First-principles data

AuCdSb3 (I4mm, #107) / rVV10 / atomic volume 28 Å^3/atom
Cd5S2Se2Te (I-4m2, #119) / Stillinger-Weber (force field) / atomic volume 28 Å^3/atom
ordered Ga0.5Al0.5As (P-4m2, #115), -4.5% biaxial strain in the (001) plane / r2SCAN+D3(BJ) / atomic volume 21 Å^3/atom
Sr2HfTiO6 (P4/mcc) / SevenNet-l3i5 (machine-learned potential) / atomic volume 13 Å^3/atom
GaAl3Sb4 (R3m), +0.75% biaxial strain in the (0001) plane / GGA-PBE / atomic volume 31 Å^3/atom
B2 RuSc (Pm-3m, #221) / GGA-PBEsol / atomic volume 16 Å^3/atom [experiment: volume = 16.43 Å³/atom (diffraction)]
EuCo4Ni5In2 (P4/mbm, #127) / PBE+U / atomic volume 14 Å^3/atom
4H-SiC, -1% biaxial strain in the (10-10) plane / PET-MAD-S 1.6+D3(BJ) (machine-learned potential) / atomic volume 10 Å^3/atom [experiment: unstrained SiC (24-layer polytype, R3m): volume = 10.37 Å³/atom (diffraction)]
ordered Ta0.5Nb0.5 (Cmmm, #65) / PBE+SOC / atomic volume 18 Å^3/atom
TaVS5 (I4mm, #107) / PET-OMAD-S (machine-learned potential) / atomic volume 31 Å^3/atom
W2MoGeSi5 (Cm, #8) / r²SCAN / atomic volume 14 Å^3/atom
Al3As2PO12 (C2, #5), -1.6% uniaxial strain along [001] / GGA-PBE / atomic volume 14 Å^3/atom